Simulation summary

| formula | space group | case | functional | remark | formation enthalpy [eV atom⁻¹] | experiment |
|---|---|---|---|---|---|---|
| Ba3 Ge1 O5 | I4/mcm | - | SevenNet-l3i5 (machine-learned potential) | - | -2.48 | - |
| Ge1 O12 Si2 Sn3 | P1 | - | r²SCAN+D3(BJ) | doubtful: it includes the strain energy of another functional's geometry | -2.05 | - |
| alpha-tin(II) oxide | - | - | MACE-MPA-0 (machine-learned potential) | doubtful: it includes the strain energy of another functional's geometry | -1.41 | formation enthalpy = -285.8 kJ/mol (298 K, Barin thermochemical tables) |
| rammelsbergite (nickel diarsenide) | - | - | GGA-PBE | doubtful: it includes the strain energy of another functional's geometry | -0.22 | - |
| C1 Ge1 Si4 | P-1 | - | r²SCAN | - | 0.10 | - |
| Tl3Al3Se5Te | Cm | - | r²SCAN+D4 | - | -0.55 | - |
| zinc tin trioxide (ZnSnO₃) | Ibam | - | GGA-PBE | - | -1.34 | - |
| Au2 Ga1 In1 S6 | P1 | - | GGA-PBEsol | - | -0.29 | - |
| Cu2Ag2SO | Cmm2 | - | MACE-MPA-0 (machine-learned potential) | - | -0.23 | - |
| ZrSeTe | R3m | - | PET-MAD-S 1.6 (machine-learned potential) | doubtful: it includes the strain energy of another functional's geometry | -1.18 | - |
| Ca2 Mn3 O8 | C2/m | - | r²SCAN | not the ground state; doubtful: it includes the strain energy of another functional's geometry | -2.53 | - |
| Ni1 Pt1 Si2 | Pmc2₁ | - | GGA-PBE | - | -0.59 | - |
| Nb1 O8 V1 W2 | Pmmm | - | MS2 | doubtful: it includes the strain energy of another functional's geometry | -2.18 | - |
| S1 Se3 Sn2 | Pm | free-standing 2D crystal, 1 layer | rev-vdW-DF2 | - | -0.23 | - |
| Ga1 In3 P2 Sb2 | Cmm2 | - | r²SCAN | - | -0.26 | - |
| W3MoS6Se2 | Cm | - | PBE+D3(BJ) | - | -0.88 | - |
| Al4 Mg1 Se8 Zn1 | F-43m | - | r²SCAN | doubtful: it includes the strain energy of another functional's geometry | -1.03 | - |
| ZnSiCS | R3m | - | LDA | doubtful: it includes the strain energy of another functional's geometry | 0.26 | - |
| Hf1 N2 O2 W1 | Pc | - | LDA | doubtful: it includes the strain energy of another functional's geometry | -2.12 | - |
| Al5 As10 Ga2 In3 | Pm | - | PET-OMAD-S+D3(BJ) (machine-learned potential) | - | -0.26 | - |
| TaMo2 | Fmmm | - | optB86b-vdW | doubtful: it includes the strain energy of another functional's geometry | -0.08 | - |
| ecandrewsite (zinc metatitanate) | - | - | GGA-PBEsol | - | -2.48 | formation enthalpy = -309.1 kcal/mol, or -2.681 eV/atom (298 K) |
| Ag2 Al1 Mg1 | Fm-3m | - | GGA-PBE | - | -0.19 | - |
| C1 Ge3 Si4 | P3m1 | - | PET-MAD-S 1.6 (machine-learned potential) | - | 0.28 | - |